Computed values

HgTl2I4 (No. 121) was studied in HSE06, where its calculated smallest direct gap equals 2.10 eV. GaNH2F2 (No. 36) was studied in r2SCAN+rVV10, where its calculated smallest direct gap equals 5.59 eV. Within r2SCAN+rVV10, cubic Na3SbS4 is found to have a calculated smallest direct gap of 2.38 eV. VNaO3 (No. 8) was studied in HSE06, where its calculated smallest direct gap equals 3.33 eV. Experimentally, VNaO3 (C2/c) has a band gap of 3.1 eV (powder, 295 K, diffuse reflectance). CuBiSeCl2 (No. 63) was studied in HSE06, where its calculated smallest direct gap equals 1.70 eV. Measurements on CuBiSeCl2 (Pnma) find a band gap of 1.33 eV (powder, 300 K, diffuse reflectance). Cr2Cs2O7 (No. 12) was studied in HSE06, where its calculated smallest direct gap equals 3.98 eV. Within HSE06, CClOF3 (No. 8) is found to have a calculated smallest direct gap of 5.25 eV. Within HSE06, GaBF4 (No. 60) is found to have a calculated smallest direct gap of 6.33 eV.